{"compound": "GdRu2", "space_group": "P63/mmc", "method": "vdW-DF-cx", "E_form [eV per atom]": -0.2, "measured": "formation enthalpy = -65.1 kJ/mol (powder, direct synthesis calorimetry)"}
{"compound": "LaTe3", "space_group": "Cmcm", "method": "PBE", "atomic volume [A^3/atom]": 34}
{"compound": "rock-salt calcium sulphide", "space_group": "Fm-3m, #225", "method": "rev-vdW-DF2", "E_form [eV per atom]": -2.3, "measured": "formation enthalpy = -482 kJ/mol, or -2.5 eV/atom (cubic)"}
{"compound": "orthorhombic chromium monoarsenide", "method": "r2SCAN+rVV10", "remark": "in its own antiferromagnetic order", "net magnetic moment μ [Bohr magnetons per atom]": 0.0, "measured": "CrAs (zincblende, F-43m): saturation moment per atom = 1.5 μB (film, 300 K, epitaxial on GaAs(001), field in plane, SQUID magnetometry)"}